First-principles data

1. Sr-Cd-Ag-In compound Sr₂CdAgIn₂ (Cm, #8): r2SCAN+SOC computed band gap 0.00 eV
2. Cd₃HgSTe₃ (Pm, #6): r2SCANh computed band gap 1.02 eV
3. NiPSe (Pmn2₁, #31): HISS computed band gap 0.00 eV
4. Nb₆C₂ON₃ (Cm, #8), +2.4% (001) biaxial strain, out-of-plane dimension fixed: MS-PBEl computed band gap 0.00 eV
5. Cs3RbAuI2Cl (Pm): hybrid DFT (HSE06) computed band gap 3.95 eV
6. SrCaCu₂Si₂ (strontium calcium copper silicide) (P4mm, #99), keeping the SrCaIr₂Si₂ lattice: DFT (r2SCAN) computed band gap 0.00 eV
7. ZrSSe (P2₁/m, #11): DD-r2SCANH computed band gap 1.41 eV [experiment: ZrSSe (P-3m1): band gap 1.46 eV (single crystal, n-type, approximate)]
8. Nb-In compound Nb₃In (Pm3̄n, #223), under biaxial strain of +1% in the (110) plane: DFT-LDA computed band gap 0.00 eV [experiment: unstrained Nb3In (Pm-3n): band gap 0 eV (a metal, no gap)]
9. WPtCd (P4/nmm), -3% biaxial strain in the (001) plane: LAK computed band gap 0.00 eV
10. HfCuGa2 (P4/mmm), on the lattice of TaCuGa2: r2SCAN+D3(BJ)-ATM computed band gap 0.00 eV
11. MgY2Al (Fm-3m): hybrid DFT (HSE06) computed band gap 0.00 eV
12. Na₂ZnGeCl₆ (R3, #146): hybrid DFT (HSE06) computed band gap 4.71 eV
13. Mg2Cd2HgSeTe4 (Cm), -1% biaxial strain in the (010) plane: DFT (r2SCAN) computed band gap 1.23 eV
14. KNaPH (P3m1, #156): hybrid DFT (HSE06) computed band gap 1.83 eV
15. BaSeI (Immm, #71), keeping the BaTeI lattice: r2SCAN0 computed band gap 3.90 eV
16. Ba₂Cl₅ (barium chloride) (Ibam, #72): hybrid DFT (HSE06) computed band gap 0.00 eV
17. ZnSe (Pmmn): WC computed band gap 1.46 eV [experiment: ZnSe (F-43m): band gap 2.8 eV (0 K)]
18. Sn₃Se₄Te₂ (P3̄m1, #164): hybrid DFT (HSE06) computed band gap 0.00 eV
19. LaReSi2 (Cmcm), on the lattice of LaMnSi2: hybrid DFT (HSE06) computed band gap 0.00 eV
20. KS (P63/mmc): hybrid DFT (HSE06) computed band gap 2.67 eV
21. tellurium dioxide (TeO₂) (Fdd2, #43): hybrid DFT (HSE06) computed band gap 4.72 eV [experiment: TeO2 (α, P41212): optical gap 3.75 eV]
22. CaZn₄Si₃ (calcium zinc silicide) (P4/mmm, #123): hybrid DFT (HSE06) computed band gap 0.00 eV
23. CaZnSi (calcium zinc silicide) (P6₃/mmc, #194): HISS computed band gap 0.00 eV
24. VPd2Al (Fm-3m), on the lattice of VNi2Al: hybrid DFT (HSE06) computed band gap 0.00 eV